1. CdBeSSe in P3m1: PBE+D3(BJ) bulk modulus 63 GPa
2. AlYO$_{3}$ in R32, #155: SCAN bulk modulus 190 GPa [measured: AlYO3 (GdFeO3-type perovskite, Pnma): bulk modulus = 192 GPa (isothermal, from high-pressure compression)]
3. InN in P$\bar{6}$m2, #187: GFN1-xTB (tight binding) (remark: doubtful: the cell is unstable against strain in DFT) bulk modulus 106 GPa [measured: InN (wurtzite, P63mc): bulk modulus = 125.5 GPa (fitted with unusually high pressure derivative 12.7, angle-dispersive X-ray diffraction)]
4. ordered Ga$_{0.5}$Al$_{0.5}$As$_{0.875}$Sb$_{0.125}$ in Pm, #6: PET-OMAD-S (machine-learned potential) bulk modulus 63 GPa
5. PbSn2C3 in P3m1: DFT (PBEsol) bulk modulus 117 GPa
6. MgAgY in P$\bar{6}$2m, #189, constrained to the YAgGe lattice: PET-MAD-S 1.6 (machine-learned potential) bulk modulus 84 GPa
7. Co$_{2}$Cu$_{2}$Ag in R3m, #160: PET-OMat-S (machine-learned potential) bulk modulus 142 GPa
8. Rh in Fm$\bar{3}$m, #225: DFT-LDA bulk modulus 323 GPa [measured: bulk modulus = 266.5 GPa (300 K)]
9. Hf$_{2}$LaKO$_{6}$ in Pmm2, #25: MACE-MPA-0+D3(BJ) (machine-learned potential) bulk modulus 154 GPa
10. α-SnS in Pnma: DFT-LDA bulk modulus 45 GPa [measured: bulk modulus = 36.6 GPa (synchrotron powder XRD under pressure)]
11. cubic PbTiO3 in Pm-3m, started as Pmmm: PBE+U bulk modulus 178 GPa [measured: PbTiO3 (tetragonal perovskite, P4mm): bulk modulus = 85.7 GPa (X-ray diffraction)]
12. Nb$_{4}$Ta$_{2}$AsP$_{5}$ in Imm2, #44: PET-MAD-S 1.6+D3(BJ) (machine-learned potential) bulk modulus 170 GPa
13. IrCo3Si4 in Pm: MACE-MPA-0 (machine-learned potential) bulk modulus 175 GPa
14. Ti in P6/mmm, #191: MEAM (force field) bulk modulus 109 GPa [measured: bulk modulus = 111 GPa (polycrystal, resonant ultrasound)]
15. Al$_{3}$Pt$_{2}$Ti in P$\bar{3}$m1, #164: MACE-MPA-0 (machine-learned potential) bulk modulus 129 GPa
16. ordered In$_{0.5}$Ga$_{0.5}$N in P3m1, #156: DFT-LDA bulk modulus 163 GPa
17. cubic perovskite AgMgF3 in Pm-3m: r2SCAN meta-GGA bulk modulus 96 GPa
18. HfN in P6$_{3}$/mmc, #194: DFT (PBE) bulk modulus 263 GPa [measured: HfN (Fm-3m): bulk modulus = 260 GPa]
19. ordered MnSn$_{0.5}$Si$_{0.5}$ in P$\bar{6}$m2, #187: PET-OMat-S (machine-learned potential) bulk modulus 132 GPa
20. In$_{4}$PN$_{3}$ in P$\bar{4}$3m, #215: r2SCAN meta-GGA bulk modulus 113 GPa
21. Ga3BIn in Pm-3m: DFT (PBEsol) bulk modulus 70 GPa
22. ordered Sc$_{0.5}$In$_{0.5}$N in R$\bar{3}$m, #166: MACE-MPA-0 (machine-learned potential) bulk modulus 169 GPa
23. CrB-type PtTh: r2SCAN meta-GGA bulk modulus 130 GPa
24. Al$_{2}$CuCo$_{2}$ in I4/mmm, #139: SevenNet-l3i5 (machine-learned potential) bulk modulus 163 GPa